[revTPSS] Sr2HfSnO6 (I4/m, No. 87): electron effective mass = 0.37 electron masses
[DFT (PBEsol)] CaZn2P2 (P-3m1, No. 164), -1% biaxial strain in the (0001) plane (remark: doubtful): mean electronic relative permittivity = 11.34, long-wavelength refractive index (mean over directions) = 3.368
[DFT (PBE)] Sc2GaN3 (I4/mmm, No. 139): hole mass (harmonic mean over directions) = 0.351 m_e
[PBE+D3(BJ)] GeMoAs2F4 (Amm2, No. 38): hole mass (harmonic mean over directions) = 1.717 m_e
[DFT (PBEsol)] ordered Ba0.5Sr0.5RuO3 (Pmma, No. 51), Pmma order with 67% unlike pairs: energy relative to the Imm2 order = 13.60 meV/atom
[CHGNet 0.3.0+D3(BJ) (machine-learned potential)] Ta2O5 (Pmmn, No. 59), -1% biaxial strain in the (100) plane (remark: doubtful: the cell's symmetry or starting geometry may have kept it from a lower structure): energy relative to the unstrained cell = 3.786 meV/atom, mean in-plane stress, positive in tension = -2.608 GPa
[DFT (PBEsol)] LiInO2 (I41/amd, No. 141), -2.4% biaxial strain in the (001) plane: lowest optical phonon at the zone centre (negative if imaginary) = 123.9 cm⁻¹
[DFT (PBE)] rock-salt TlBr (Fm-3m): density = 6.083 g/cm³, mean distance to the nearest neighbour = 3.385 Å, lattice constant a = 6.771 Å, mean distance from the Br site to its 6 nearest neighbours = 3.385 Å; vs lab value: TlBr (CsCl type, Pm-3m): density 7.453 g/cm³ (powder, 301 K, X-ray diffraction); TlBr (Fm-3m): a = 6.56 Å (film)